DFT results

Calculations on Cd₃Ga₂SnO₈ (space group #8) (ε_biax = -2% in the (100) plane) with PBE yield a cell volume per atom of 13.1 Å3/atom. Calculations on In₂GaAlSe₆ (space group #187) with PW91 yield a formation enthalpy of -0.48 eV/atom. With PBEsol, we obtain for SrZrO3 (space group P4/mbm) a cell volume per atom of 13.7 Å3/atom. Experiment gives SrZrO3 (Pnma) a volume of 13.79 Å³/atom (diffraction). With PBE, we obtain for InGaPAs (space group #156) a cell volume per atom of 25.2 Å3/atom.